DFT results

| Compound | Space group | observed | Method | Volume per atom [A^3/atom] |
|---|---|---|---|---|
| ZrCd3 | Pm-3m | ZrCd3 (P4/mmm): volume 20.99 Å³/atom (diffraction) | r²SCAN | 21 |
| hexagonal Ce6Pd12In5 intermetallic | P63/mcm | - | r²SCAN | 21 |
| Tl2Mn2VSe4 | C2/m | - | r²SCAN | 24 |
| Ni3Cu | Imm2 | - | r²SCAN | 11 |
| NaLi3V4O12 | C2 | - | r²SCAN | 12 |
| monoclinic C13H19NO2 | Cc | - | r2SCAN+rVV10 | 8 |
| Sc8P3Te4S | R-3m | - | r²SCAN | 22 |
| tetragonal barium lanthanum titanium oxide BaLaTi2O6 | P4/mmm | - | r2SCAN+U | 13 |
| C22H22N6O4 | P-1 | - | r2SCAN+rVV10 | 9 |
| trigonal ytterbium manganese antimonide YbMn2Sb2 | P-3m1 | volume 26.35 Å³/atom (diffraction) | r2SCAN+rVV10 | 25 |
| rhombohedral chromium diselenide (CrSe2) | R3m | - | r2SCAN+rVV10 | 20 |
| orthorhombic ordered MnBr0.5Cl2.5 | Amm2 | - | r2SCAN+U+rVV10 | 24 |
| tetragonal barium scandium bismuth oxide BaSc2Bi2O | P4/mmm | - | r2SCAN+rVV10 | 26 |
| RaCr2(P2O7)2 | P-1 | - | r2SCAN+U | 13 |
| monoclinic Pd12Cu5Au intermetallic | C2/m | - | r²SCAN | 14 |
| triclinic rubidium plutonium oxide Rb5PuO4 | P-1 | - | r2SCAN+rVV10 | 29 |
| orthorhombic MgAuAl intermetallic | Pnma | - | r²SCAN | 18 |
| tetragonal hafnium tantalum silicide HfTa2Si2 | P4/mbm | - | r²SCAN | 16 |
| tetragonal NbW6Mo intermetallic | P4/mmm | - | r²SCAN | 16 |
| monoclinic barium bismuth phosphide Ba5Bi2P | C2/c | - | r2SCAN+rVV10 | 44 |
| MgAu5Zn | P4/mmm | - | r²SCAN | 18 |
| Ba2AuTe2F2 | P-4m2 | - | r2SCAN+rVV10 | 26 |
| CsSrCdF6 | Imma | - | r²SCAN | 19 |
| tetragonal MnZnAl2 intermetallic | I-4m2 | - | r²SCAN | 14 |
| monoclinic potassium lithium uranium selenide K2LiUSe4 | P2/m | - | r2SCAN+rVV10 | 28 |
| orthorhombic niobium chromium boride NbCrB3 | Cmcm | - | r²SCAN | 9 |
| La8Ag2Al | C2/m | - | r²SCAN | 32 |
| orthorhombic cesium lithium calcium chloride Cs2LiCaCl5 | Cmc21 | - | r2SCAN+rVV10 | 31 |
| Cs3RhF7 | P4/mbm | - | r²SCAN | 20 |
| tetragonal scandium titanium gallium carbide Sc2TiGaC | P4/mmm | - | r²SCAN | 17 |
| rhombohedral Sr2CaPt9 intermetallic | R-3m | - | r²SCAN | 19 |
| orthorhombic strontium palladium zinc germanide SrPdZn2Ge | Imm2 | - | r²SCAN | 20 |